Computed values

Crystal	Symmetry	System	experiment	Method	Result
GaFe3O6	Ima2	-	-	r2SCAN+U	formation energy from the elements -1.75 eV per atom
cubic rubidium manganese fluoride	-	-	bulk modulus 68 GPa (cubic perovskite, adiabatic), shear modulus 34.1 GPa (perovskite (cubic), 295 K, Hill average from single-crystal constants, ultrasonic pulse)	DFT-HSE06	B (HSE06) 66 GPa; shear modulus calculated with the HSE06 hybrid functional 32 GPa; HSE06 Young's modulus 82 GPa
Sc2CF2	P-3m1	-	-	r2SCAN+rVV10	theoretical density 3.82 g/cm³; E_hull (compound itself excluded from the hull) -68 meV atom⁻¹; cohesive energy 6.31 eV per atom
TaCI	C2/m	-	-	r2SCAN+rVV10	theoretical density 9.10 g/cm³; cohesive energy 6.03 eV per atom; DOS at EF 0.158 per eV per atom
CsCoFeO4	I-4	-	-	DFT-r2SCAN	net spin moment 1.43 μB per atom
manganese(II) bromide (MnBr2)	R3m	-	-	r2SCAN+U	net spin moment 0.83 μB per atom
Y2LiTeBr5	Pm	-	-	rev-vdW-DF2	formation energy from the elements -1.70 eV per atom
Bi25O24Cl27	Cm	-	-	r2SCAN+rVV10	formation energy from the elements -1.48 eV per atom
hexagonal YAlO3	P63/mmc	-	YAlO3 (perovskite, Pnma): formation enthalpy -1813.4 kJ/mol (298 K)	DFT-r2SCAN	formation energy from the elements -3.52 eV per atom
ThCr2Si2-type Ir2YbSi2	-	-	-	DFT-r2SCAN	K0 171 GPa
Li2PtO3	C2/m	-	-	r2SCANh	formation energy from the elements -1.50 eV per atom
SnCuTi	P6_3/mmc	-	-	DFT-r2SCAN	theoretical density 7.63 g/cm³; E_hull (compound itself excluded from the hull) 21 meV atom⁻¹; cohesive energy 4.17 eV per atom; DOS at EF 0.37 per eV per atom
Rb2LiVBr6	C2/m	-	-	r2SCAN+rVV10	formation energy from the elements -1.65 eV per atom
chromium thiophosphate (CrPS4)	C2/m	-	-	r2SCAN+rVV10	net spin moment 0.00 μB per atom
CuNa2Sb	F-43m	-	-	DFT-HSE06	calculated Eg (direct) 0.58 eV; theoretical density 4.68 g/cm³; E_hull (compound itself excluded from the hull) 136 meV atom⁻¹
V6NiTe	Pm-3	-	-	DFT-PBE	theoretical density 7.33 g/cm³; E_hull (compound itself excluded from the hull) 100 meV atom⁻¹; cohesive energy 5.00 eV per atom; DOS at EF 1.69 per eV per atom
FeSbS	Fdd2	nonmagnetic calculation	FeSbS (P21/c): volume 16.59 Å³/atom (diffraction)	DFT-PBE	mean atomic volume 16.8 Å³/atom
Sc2K3Sb3	C2/m	-	-	DFT-r2SCAN	theoretical density 3.56 g/cm³; cohesive energy 3.01 eV per atom
AgBiOS	P4/nmm	-	-	r2SCAN+D4	formation energy from the elements -0.75 eV per atom
YTh2SiN5	Pna21	gap: G0W0, wavelength: 589, thickness: 500	-	DFT-r2SCAN	calculated Kane energy EP of the lowest direct interband transition 0.01 eV
Mn2Na2Cl7	C2/m	-	-	r2SCAN+U	mean atomic volume 23.9 Å³/atom
AgPtO3	Fd-3m	-	-	DFT-r2SCAN	theoretical density 9.22 g/cm³; cohesive energy 3.84 eV per atom; DOS at EF 0.54 per eV per atom
UTlO3	Pm-3m	-	-	DFT-HSE06	net spin moment 0.00 μB per atom
Mn2NbGe2	I4/mmm	-	-	DFT-r2SCAN	net spin moment 1.08 μB per atom
Fe8Ge3O16	P1	-	-	r2SCAN+U	maximum on-site magnetic moment 3.98 μB; μ0M 1.03 T; energy gain of the FM state over the most stable alternative spin configuration -82 meV per magnetic atom
Li6KAsSe2	P4/nmm	-	-	DFT-HSE06	calculated band gap 2.38 eV
Nb2HgO6	Pbcn	-	-	DFT-r2SCAN	theoretical density 6.95 g/cm³; E_hull (compound itself excluded from the hull) 5 meV atom⁻¹; cohesive energy 5.72 eV per atom
potassium metaphosphate (KPO3)	P2_12_12_1	-	-	G0W0@r2SCAN	calculated Eg,dir − Eg (G0W0, no excitonic effects) 0.03 eV
double perovskite strontium aluminum tantalate	-	-	-	Slack's formula on r2SCAN's elastic constants	lattice thermal conductivity at 300 K from the Slack model 27.2 W/(m K)
Mn2CaO4	I4_1/amd	-	-	r2SCAN+U	calculated band gap 1.91 eV
V4Cu3AgO12	Im-3	-	-	DFT-PBE	theoretical density 5.90 g/cm³; E_hull (compound itself excluded from the hull) 133 meV atom⁻¹; cohesive energy 5.21 eV per atom; DOS at EF 0.34 per eV per atom
GaCr4B4	Immm	-	-	DFT-PBE	net spin moment 0.00 μB per atom